Within RS-DDH, triclinic MoNb2O8 in #1 is found to have a computed widest gap near the Fermi level of 3.549 eV and a computed gap between filled and empty levels of 3.549 eV. Within DFT-HSE06, oxygen-site phosphorus (site 2 of 4) in carlfriesite (CaTe3O8) (1 in 16) is found to have a computed widest gap near the Fermi level of 1.567 eV, a computed gap between filled and empty levels of 1.567 eV, a net spin moment of the cell of 1 μB and a largest spin moment on one atom of 0.171 μB. As measured, LiTaO3 (R3c) has a band gap of 4.8 eV (powder, UV-vis diffuse reflectance). ferroelectric LiTaO3 in R3c was studied in DFT (LDA), where its computed widest gap near the Fermi level equals 3.779 eV and its computed gap between filled and empty levels equals 3.779 eV. Cd2SnSiO6 in R3 was studied in AM05, where its computed widest gap near the Fermi level equals 1.724 eV and its computed gap between filled and empty levels equals 1.724 eV. Neutral copper in an interstitial position in triclinic Ga5In3P2As6 in #1 (32-atom cell) was studied in DFT-HSE06, where its computed widest gap near the Fermi level equals 0.724 eV and its computed gap between filled and empty levels equals 0.000 eV. Sulfur-site phosphorus (site 5 of 7) in monoclinic Mo2W3S7Se3 in #8 (1 in 14) was studied in GFN1-xTB (tight binding), where its computed widest gap near the Fermi level equals 1.114 eV and its computed gap between filled and empty levels equals 0.000 eV. Within DD-RSH-CAM, barium-site strontium in cubic double perovskite ZnUBa2O6 (1 in 8) is found to have a computed widest gap near the Fermi level of 5.286 eV and a computed gap between filled and empty levels of 5.286 eV. Cd2Mn3O8 in C2/m was studied in DFT-HSE06 (remark: not the ground state), where its computed widest gap near the Fermi level equals 3.205 eV, its computed gap between filled and empty levels equals 3.205 eV and its largest spin moment on one atom equals 2.787 μB. Measurements on undoped ZnSnO3 (R-3) find a band gap of 3.7 eV (powder, optical absorption). Within DFT-r2SCAN, tin-site germanium in rhombohedral zinc metastannate (ZnSnO3) in #155 (12.5% Ge) is found to have a computed widest gap near the Fermi level of 1.901 eV and a computed gap between filled and empty levels of 1.901 eV. Within DFT-r2SCAN, a neutral missing lead atom in tetragonal PbSr4O5 in #79 (40-atom cell) (remark: doubtful) is found to have a computed widest gap near the Fermi level of 1.886 eV. C substituting for N (site 3 of 4) in Sc3InN4 in Cmmm (1 in 16) was studied in DFT-HSE06 (remark: doubtful: the run may have ended in a false, metastable or unconverged electronic or spin state), where its computed widest gap near the Fermi level equals 0.845 eV, its net spin moment of the cell equals 0.500 μB and its largest spin moment on one atom equals 0.261 μB. Within DD-RSH-CAM, a neutral missing mercury atom in cubic HgRbCsTe in #216 (32-atom cell) is found to have a computed widest gap near the Fermi level of 2.879 eV and a computed gap between filled and empty levels of 2.879 eV. Measurements on undoped SnO2 (P42/mnm) find a band gap of 3.5 eV (approximate). Within DD-RSH-CAM, tin-site molybdenum in cubic stannic oxide in #205 (6.25% Mo) (remark: doubtful) is found to have a computed widest gap near the Fermi level of 2.006 eV. Within DFT-HSE06, a neutral missing nitrogen atom (next to 2 Hf and 4 Sc) in monoclinic HfSc6MgN8 in #12 (48-atom cell) is found to have a computed widest gap near the Fermi level of 0.495 eV and a computed gap between filled and empty levels of 0.000 eV. Within DFT-HSE06, rhombohedral Cu3Na2KP2 in #166 is found to have a computed widest gap near the Fermi level of 1.284 eV and a computed gap between filled and empty levels of 1.284 eV. N substituting for O (next to 1 Fe) in Sr4FeSbO8 in Cmmm (1 in 16) was studied in GW (G0W0 from r2SCAN) (remark: not the ground state), where its computed widest gap near the Fermi level equals 2.858 eV and its computed gap between filled and empty levels equals 2.858 eV. Neutral oxygen in an interstitial position in rhombohedral Ga3NP2 in #146 (24-atom cell) was studied in DFT-HSE06, where its computed widest gap near the Fermi level equals 0.657 eV and its computed gap between filled and empty levels equals 0.657 eV. Within DFT-HSE06, Ba2ZnSe3 in Pnma is found to have a computed widest gap near the Fermi level of 2.658 eV and a computed gap between filled and empty levels of 2.658 eV. Within r2SCAN+rVV10, orthorhombic strontium metasilicate (SrSiO3) in #33 is found to have a computed widest gap near the Fermi level of 4.864 eV and a computed gap between filled and empty levels of 4.864 eV. A neutral missing tin atom in cubic Sn2Ca6O in #225 (36-atom cell) was studied in DD-RSH-CAM (remark: doubtful), where its computed widest gap near the Fermi level equals 0.254 eV and its net spin moment of the cell equals 2 μB. Aluminum-site selenium in 2H-cuprous aluminate in #194 (1 in 8) was studied in DFT-HSE06, where its computed widest gap near the Fermi level equals 1.099 eV, its computed gap between filled and empty levels equals 1.099 eV, its net spin moment of the cell equals 1 μB and its largest spin moment on one atom equals 0.354 μB. In experiments on undoped Bi2Fe4O9 (Pbam), the band gap is 2.1 eV (approximate value). Within DFT-HSE06, N substituting for O (site 3 of 4) in Bi2Fe4O9 in Pbam (1 in 18) (remark: not the ground state) is found to have a computed widest gap near the Fermi level of 1.222 eV, a computed gap between filled and empty levels of 1.222 eV, a net spin moment of the cell of 37 μB and a largest spin moment on one atom of 4.185 μB. In the lab, undoped Cu2O (Pn-3m) shows a band gap of 2.1 eV (direct). Within DFT-HSE06, copper-site rhodium in cuprite copper(I) oxide (1 in 16) is found to have a computed widest gap near the Fermi level of 1.262 eV and a computed gap between filled and empty levels of 1.262 eV. In the lab, Sr2SnO4 (Cmce) shows an optical gap of 4.6 eV (roughly, at an unstated temperature, by optical absorption). tetragonal strontium orthostannate (Sr2SnO4) in #138 was studied in RS-DDH, where its computed widest gap near the Fermi level equals 5.566 eV and its computed gap between filled and empty levels equals 5.566 eV. Within DD-r2SCANH, a neutral missing indium atom (site 2 of 3) in monoclinic Al4In3P6As in #8 (42-atom cell) is found to have a computed widest gap near the Fermi level of 1.179 eV and a largest spin moment on one atom of 0.341 μB. Within HSEsol+SOC, zinc-site cadmium (site 1 of 4) in monoclinic ordered Mg0.5Zn0.5Se in #8 (1 in 8) is found to have a computed widest gap near the Fermi level of 2.571 eV and a computed gap between filled and empty levels of 2.571 eV. Within DFT-HSE06, nitrogen-site oxygen in monoclinic Al4NP3 in #8 (25% O) is found to have a computed widest gap near the Fermi level of 1.458 eV and a computed gap between filled and empty levels of 0.000 eV. Within DD-RSH-CAM, Rb substituting for Ba in Ba3W2O9 in R-3c (1 in 6) (remark: doubtful) is found to have a computed widest gap near the Fermi level of 4.525 eV. In experiments on undoped SnS (Pnma), the band gap is 1.01 eV (powder, diffuse reflectance spectroscopy). Within AM05, Pd substituting for Sn in α-SnS in Pnma (1 in 16) (remark: doubtful) is found to have a computed widest gap near the Fermi level of 0.317 eV. Within DFT-PBEsol, tellurium-site iodine in orthorhombic ordered CdSe0.5Te0.5 in #31 (12.5% I) is found to have a computed widest gap near the Fermi level of 0.368 eV and a computed gap between filled and empty levels of 0.000 eV. Within DD-r2SCANH, neutral oxygen in an interstitial position in rhombohedral BiInTl2Br6 in #146 (30-atom cell) is found to have a computed widest gap near the Fermi level of 2.405 eV and a computed gap between filled and empty levels of 2.405 eV. trigonal Zn2MgS2Se in #156 was studied in DD-r2SCANH, where its computed widest gap near the Fermi level equals 3.622 eV and its computed gap between filled and empty levels equals 3.622 eV.